First-principles data

According to revPBE, Bi4Si3O12 (I-43d) has a calculated band-gap energy of 3.93 eV. When it is measured, the optical gap is 4.35 eV (single crystal, transmission cut-off wavelength).
According to r2SCAN, siderite (FeCO3) (R-3c) has a c-axis length of 15.277 Å. Experiment gives it a = 4.69, c = 15.42 Å (siderite, powder, natural mineral in iron ore, XRD Rietveld refinement).
According to r2SCAN, YGG (yttrium gallium garnet) has a heat of formation of -2.81 eV per atom.
According to PBE, cubic rubidium borohydride (F-43m) has a modulus of elasticity in shear (isotropic) of 7.17 GPa, an aggregate Young's modulus of 17.9 GPa, an isotropic Poisson's ratio of 0.251, a single-crystal elastic constant C11 of 26.5 GPa, a single-crystal elastic constant C12 of 4.7 GPa and a single-crystal elastic constant C13 of 4.7 GPa.